Calculated properties

Within DFT (PBEsol), Al2InSc3N6 [Pmmm, no. 47] (remark: without LO-TO splitting) is found to have a highest zone-center phonon frequency of 719 cm⁻¹.

Within PET-OMAD-S (machine-learned potential), AlLaSi [I4_1md, no. 109] (remark: without LO-TO splitting) is found to have a highest zone-center phonon frequency of 412 cm⁻¹. In experiments on it, the highest zone-centre phonon is 422 cm⁻¹ (body-centered tetragonal, LaPtGe-type, single crystal, 300 K, polarized Raman spectroscopy).

Within r2SCAN+rVV10, Ge2As2Te5 [P-3m1, no. 164] (under biaxial strain of -1.6% in the (10-10) plane) (remark: without LO-TO splitting) is found to have a highest zone-center phonon frequency of 196 cm⁻¹.

Within r2SCAN meta-GGA, Sr4Sb2O [I4mm] (remark: without LO-TO splitting) is found to have a highest zone-center phonon frequency of 296 cm⁻¹.

Within MACE-MPA-0+D3(BJ) (machine-learned potential), wolframite-type TaGaO4 (under biaxial strain of +2.4% in the (001) plane) (remark: without LO-TO splitting) is found to have a highest zone-center phonon frequency of 782 cm⁻¹.

Co2LuLaSi2 [Imma, no. 74] (uniaxial strain ∥ [100]: +2.4%) was studied in r2SCAN meta-GGA (remark: without LO-TO splitting), where its highest zone-center phonon frequency equals 386 cm⁻¹.

CaSb2S3O [Cm, no. 8] was studied in DFT (PBEsol) (remark: without LO-TO splitting), where its highest zone-center phonon frequency equals 513 cm⁻¹.

InZn2Sr [F-43m, no. 216] was studied in HSE06 hybrid DFT (remark: without LO-TO splitting), where its highest zone-center phonon frequency equals 160 cm⁻¹.

Within r2SCAN meta-GGA, Hg6S3SeTe2 [P3m1, no. 156] (remark: without LO-TO splitting) is found to have a highest zone-center phonon frequency of 268 cm⁻¹.

hexagonal-diamond Ge [P6_3/mmc, no. 194] (+2.4% (11-20) biaxial strain, out-of-plane dimension fixed) was studied in r2SCAN meta-GGA (remark: without LO-TO splitting), where its highest zone-center phonon frequency equals 284 cm⁻¹. As measured, unstrained Ge (4-layer polytype, P63/mmc) has a highest zone-centre phonon of 299 cm⁻¹ (powder, Raman).

Within Stillinger-Weber (force field), Zn3CdSe2Te2 [R3m, no. 160] (remark: without LO-TO splitting) is found to have a highest zone-center phonon frequency of 309 cm⁻¹.

Within PET-OMAD-S (machine-learned potential), PtSe [R3m, no. 160] (+3% (0001) biaxial strain, out-of-plane dimension fixed) (remark: without LO-TO splitting) is found to have a highest zone-center phonon frequency of 197 cm⁻¹.

LiGeNO [Pmmn] was studied in MACE-MPA-0 (machine-learned potential) (remark: without LO-TO splitting), where its highest zone-center phonon frequency equals 602 cm⁻¹.

MoWSe4 [Cm, no. 8] (at 6 GPa) was studied in optB88-vdW (remark: without LO-TO splitting), where its highest zone-center phonon frequency equals 334 cm⁻¹.

Mg4CsPAs2 [P4/mmm, no. 123] was studied in DFT-LDA (remark: without LO-TO splitting), where its highest zone-center phonon frequency equals 322 cm⁻¹.

SiC2N4 [Pn-3m, no. 224] was studied in r2SCAN+D4 (remark: without LO-TO splitting), where its highest zone-center phonon frequency equals 2466 cm⁻¹.